DFT results

Ag2TlPO4 in I-42m was studied in PBEsol, where its formation energy equals -1.23 eV per atom. Within HSE12s, YAg2GaS4 in I-4 is found to have an elastic constant C13 of 51.44 GPa, an elastic constant C33 of 74.86 GPa, an elastic constant C44 of 16.44 GPa, a Poisson's ratio (Hill average) of 0.389, a longitudinal speed of sound in a polycrystal of 4.147 km/s and a transverse speed of sound in a polycrystal of 1.765 km/s. Au3GaAlSb5 in R3m was studied in PET-OMAD-S (machine-learned potential), where its formation energy equals 0.10 eV per atom. Within LDA, NiTeSe in P3m1 (using the PdTeSe cell parameters) is found to have a density of states within about 0.2 eV of the Fermi level of 0.489 states/eV per atom and a mean Fermi velocity of 5.048 10⁵ m/s. Rb3NaAuICl2 in Pm was studied in DSH+SOC, where its calculated smallest direct gap equals 4.802 eV. Within HSE06, ordered Ga0.5Al0.5O in R-3m (-1.2% [1-100] uniaxial strain) (remark: doubtful) is found to have a calculated smallest direct gap of 1.124 eV. ordered CsCdBr0.5Cl2.5 in Cm was studied in PBEsol, where its bulk modulus equals 26 GPa. Au2CdSiSe2Te2 in C2 was studied in SevenNet-0+D3(BJ) (machine-learned potential), where its formation energy equals -0.19 eV per atom. AgSbSn in Amm2 was studied in PBEsol, where its lowest optical phonon at the zone centre (negative if imaginary) equals 39.59 cm⁻¹. Within MACE-MPA-0 (machine-learned potential), PrFe2 in Fd-3m is found to have a volume of 17.5 Å³ per atom. Within EAM (force field), Cu3Ag in I4/mmm is found to have a volume of 13.5 Å³ per atom. Within HISS, Ti2Al3 in C2/m is found to have a calculated band gap of 0.00 eV. Sr3ZnN2O in P4/mmm was studied in PBEsol, where its elastic Debye temperature equals 377.5 K. Within PBEsol+D3(BJ), K3Au3P2 in R-3m is found to have a hole mass (harmonic mean over directions) of 0.254 m_e. Ta2O5 in Cmmm (+1% biaxial strain in the (001) plane) was studied in r2SCAN, where its energy relative to the unstrained cell equals 5.057 meV/atom and its mean in-plane stress, positive in tension equals 5.734 GPa. K3RbBeAs2 in R3m was studied in r2SCAN, where its volume equals 35.4 Å³ per atom. AlB2N2P in I-4m2 (-1.5% [110] uniaxial strain) was studied in PET-OMAD-S+D3(BJ) (machine-learned potential), where its energy relative to the unstrained cell equals 1.687 meV/atom and its uniaxial stress, positive in tension equals -3.746 GPa. Within PBEsol, MnRh2In in R-3m is found to have a calculated band gap of 0.00 eV. AlNbO4 in I41md was studied in AM05, where its electron effective mass equals 1.74 electron masses. ordered Mg0.25Zn0.75Te in P-4m2 was studied in PBEsol, where its volume equals 29.2 Å³ per atom. Ag2Pb2S3 in C2/m was studied in PET-OMAD-S (machine-learned potential), where its lowest optical phonon at the zone centre (negative if imaginary) equals 16.98 cm⁻¹. β-InSe (uniaxial strain ∥ [1-100]: +2%, transverse dimensions constant) was studied in r2SCAN+D3(BJ), where its calculated band gap equals 0.72 eV. As measured, unstrained InSe (P63/mmc) has a band gap of 1.27 eV (300 K, optical absorption). Within HSE06, CsAcTeSe in R3m (-0.5% uniaxial strain along [11-20]) is found to have a calculated smallest direct gap of 3.046 eV. Cu2Al in I4/mmm was studied in vdW-DF3-opt2, where its lowest optical phonon at the zone centre (negative if imaginary) equals 189.6 cm⁻¹. HfRuRhGa in F-43m was studied in N12 (remark: without LO-TO splitting), where its highest zone-center phonon equals 205 cm⁻¹. Rh2PdAuNi4Ge4 in I4mm (biaxial ε_∥ = -0.8%, (001) plane) was studied in HSE06, where its volume equals 13.2 Å³ per atom. Within PBEsol, MgFe2O3 in Immm is found to have a volume of 9.5 Å³ per atom. ordered AlSi0.25Ge0.75P in Cm (biaxial ε_∥ = +2%, (001) plane) was studied in r2SCAN (remark: doubtful), where its mean electronic relative permittivity equals 9.750 and its long-wavelength refractive index (mean over directions) equals 3.123. Within SG4, ordered ScAl0.5Ga0.5 in P4/mmm (using the Sc2ZnGa cell parameters) is found to have a density of states within about 0.2 eV of the Fermi level of 0.407 states/eV per atom and a mean Fermi velocity of 3.926 10⁵ m/s. MgHf3N in Pm-3m was studied in N12 (remark: without LO-TO splitting), where its highest zone-center phonon equals 576 cm⁻¹. Within HSE06, CdTl4Sb4Se in R3m is found to have a volume of 35.6 Å³ per atom. Within MACE-MPA-0 (machine-learned potential), Nb6WPt in I4/mmm is found to have a volume of 17.5 Å³ per atom.